First-principles data

| Formula | Space group | System | Functional | Remark | E_vac − E_VBM [eV] | measured |
|---|---|---|---|---|---|---|
| ordered Cd0.5Hg0.5S0.5Te0.5 (11-20) surface | P3m1 | 4.4 Å film | RPBE | - | 5.40 | - |
| cadmium tin oxide CdSnO3 | - | slab model of the (0001) surface, about 15 Å thick (on the ordered crystal's own axes) | PBE+D3 | - | 6.25 | - |
| rhombohedral BiI3 | - | free-standing 2D crystal, 2 layers | PBE+D3 | - | 6.38 | BiI3 (R-3): ionisation energy 6 eV (film, ultraviolet photoelectron spectroscopy) |
| ordered Sb2Se1.5Te1.5 | Pm | free-standing 2D crystal, 2 layers | hybrid DFT (HSE06) | doubtful | 4.61 | - |
| zincblende MgSe (110) surface | - | 12.6 Å film | DFT-PBEsol | - | 6.31 | - |
| ordered InTe0.5Se0.5 | C2/m | free-standing 2D crystal, 2 layers | HSE06@PBE | - | 5.41 | - |
| ZrPtGe | F-43m | (110) surface, 4.3 Å film | DFT-PBE | - | 4.00 | - |
| tantalum oxide Ta2O5 | C2/m | (001) slab, 6.9 Å film | HSE06@PBE | - | 7.63 | - |
| Ca3BN3 (110) surface | P4/mmm | 7.6 Å film | DFT-PBE | - | 2.93 | - |
| 2H-SnS2 | P-3m1 | sheet, 3 layers | r2SCAN+D3(BJ) | - | 6.98 | SnS2 (P-3m1): ionisation energy 6.44 eV (single crystal, 300 K, slight surface contamination, possible band bending, XPS) |
| zincblende AlAs (110) surface | F-43m | 6.1 Å film | DFT-PBE | - | 5.36 | AlAs (F-43m): ionisation energy 6 eV |
| MgI2 | - | Cl substituting for I in a sheet, 1 in 24 | DFT-PBEsol | - | 6.61 | - |
| ScGe2SbSe5 | P3m1 | free-standing 2D crystal, 1 layer | DFT-PBE | doubtful | 6.15 | - |
| ordered Sn0.5Ge0.5SSe | Pm | free-standing 2D crystal, 1 layer | DFT (r2SCAN) | doubtful | 6.37 | - |
| GeSe2 | P-3m1 | free-standing 2D crystal, 4 layers | r2SCAN+D3(BJ) | - | 5.86 | - |
| α-SnO | - | free-standing 2D crystal, 4 layers | optB88-vdW | - | 4.38 | SnO (P4/nmm): ionisation energy 4.65 eV (film, p-type, measured in air, photoelectron spectroscopy in air) |
| tungsten telluride WTe2 | - | substitutional Mo on the W site in a sheet, 1 in 12 | DFT-PBEsol | - | 4.78 | - |
| hexagonal ZnSe (10-10) surface | - | 14.0 Å film | DFT-PBEsol | - | 5.71 | ZnSe (phase not stated): ionisation energy 6.82 eV (photothreshold) |
| K4PtPd | R-3m | (11-20) surface, 10.7 Å film | HSE06@PBE | - | 3.19 | - |
| Al4GeO8 (001) surface | C2/m | 15.2 Å film | PBE+D3 | - | 6.58 | - |
| stishovite (SiO2) | P42/mnm | (110) surface, 12.0 Å film | DFT (r2SCAN) | - | 8.33 | SiO2 (amorphous): ionisation energy 9.4 eV |
| ordered W0.5Mo0.5S2 | Pm | free-standing 2D crystal, 2 layers | PBE+D3(BJ) | doubtful | 5.37 | - |
| tetradymite-type Sb2SeTe2 | - | free-standing 2D crystal, 1 layer | HSEsol | - | 5.23 | - |
| In3NAsSb (11-20) surface | P3m1 | 6.3 Å film | DFT-PBEsol | - | 4.83 | - |
| SnGeSi (11-20) surface | P3m1 | 6.2 Å film, hydrogen-capped | r2SCAN+rVV10 | - | 4.79 | - |
| scandium indium nitride Sc2InN3 | P-3m1 | (10-10) slab, 8.5 Å film | DFT-PBEsol | - | 3.78 | - |
| ZrPCl | P3m1 | sheet, 1 layer | DFT (LDA) | doubtful | 5.89 | - |
| BiSb3Se2Te4 | Cm | sheet, 2 layers | RPBE+D3 | doubtful | 4.51 | - |
| Al2GaSe2S | - | free-standing 2D crystal | PBE0@PBE | - | 6.80 | - |
| HfSiO4 (010) surface | Cmmm | 13.0 Å film | HSE06@PBE | - | 8.54 | - |
| Al3NPAs (11-20) surface | P3m1 | 7.3 Å film | DFT (r2SCAN) | - | 5.51 | - |
| ordered AlP0.2As0.6Sb0.2 (11-20) surface | R3m | 8.2 Å film | DFT-PBE | - | 5.16 | - |